First-principles data

crystal	symmetry	system	functional	remark	calculated Eg (direct) [eV]	experimental value
Sm2Mn3Sb4S12	C2/m	structure relaxed at the r²SCAN level	mBJ	4f levels left out	1.56	optical gap = 1.5 eV
BiCuOSe (bismuth copper oxyselenide)	P4/nmm	-	PBE0	-	1.89	-
AgCd2GaS4	Pmn21	on the r2SCAN structure	r2SCANh	-	2.21	band gap = 2.28 eV (single crystal, 297 K, optical absorption edge)
NaInO2 (sodium indate)	R-3m	structure relaxed at the r²SCAN level	GLLB-SC	-	4.54	band gap = 3.9 eV (rhombohedral delafossite, powder, diffuse reflectance spectroscopy)
Ba2GaSe4	P2_1/c	after r2SCAN+rVV10 structural relaxation	HSE	-	1.91	band gap = 1.63 eV (UV/vis/NIR diffuse reflectance)
KGaSnSe4	I222	on the r2SCAN+rVV10 structure	DD-RSH-CAM with spin-orbit coupling	-	3.36	KGaSnSe4 (γ, cubic, Pa-3): band gap = 2.1 eV
HgCl2	Pnma	on the r2SCAN+rVV10 structure	G₀W₀@HSE06	-	5.52	band gap = 4.4 eV
Pb7Bi4Se13	C2/m	-	HSE	-	1.04	band gap = 0.29 eV (monoclinic)
sillenite Bi12TiO20	-	structure relaxed at the r²SCAN level	QSGW with the vertex	-	4.80	-
Cs2Ba3(P2O7)2	P212121	on the r2SCAN structure	r2SCANh	-	6.38	-
zinc-blende cadmium telluride	-	-	r2SCAN+rVV10	-	1.17	band gap = 1.5 eV (sphalerite, at Γ)
B1 sodium fluoride	-	structure relaxed at the r²SCAN level	an optimally tuned hybrid	-	12.57	band gap = 11.5 eV (approximate value)
BaMn2As2 (barium manganese arsenide)	I4/mmm	-	r2SCANh	-	1.44	-
K4Ge(P2S6)2	C2/c	after r2SCAN+rVV10 structural relaxation	r2SCAN0	-	4.14	-
double perovskite cesium sodium iron chloride	-	-	HSEsol	-	3.10	band gap = 2.48 eV (cubic ordered double perovskite, single crystal, 90 K, optical absorption)
o-silicon phosphide	-	-	HSE	-	2.47	band gap = 1.71 eV
LBO (lithium triborate)	-	-	PBE0	-	9.08	band gap = 7.75 eV (298 K, direct)
antifluorite lithium selenide	-	-	B3LYP	-	4.85	-
7M weberite calcium pyrotantalate	-	-	r2SCAN0	-	6.19	-
Na2In2GeSe6	Cc	-	PBE0	-	3.16	band gap = 2.47 eV (powder, UV-vis-NIR diffuse reflectance)
cubic double perovskite barium zinc tungstate	-	structure relaxed at the r²SCAN level	r2SCAN0	-	5.58	-
LaCuOS (lanthanum copper oxysulfide)	P4/nmm	-	r2SCAN0	-	3.92	band gap = 3.14 eV (tetragonal, direct)
scacchite (MnCl2)	R-3m	-	r2SCAN0	-	6.52	-
rhombohedral gallium fluoride	-	-	optB86b-vdW	-	5.03	band gap = 9.8 eV
tetragonal Na3SbS4	P-421c	-	r²SCAN	-	2.43	-
TiBr2 (titanium dibromide)	P-3m1	-	RPBE	it relaxed far from the starting structure	0.34	-
Tl2Te	C2/c	-	GGA-PBEsol	-	0.40	-
La3LuSe6	Pnnm	-	B3LYP	-	1.76	band gap = 1.26 eV (powder, diffuse reflectance)
NaSmP2S6	P2_1/c	structure relaxed at the r²SCAN level	G₀W₀@HSE06	4f levels left out	4.77	-
wurtz-stannite Li2CdGeS4	-	structure relaxed at the r²SCAN level	PBE0	-	4.15	band gap = 3.15 eV
Cs2In2(Te4O10)(TeO3)2	P-1	-	PBE0	-	5.24	-
LiAlO2	P41212	-	r2SCANh	-	6.42	-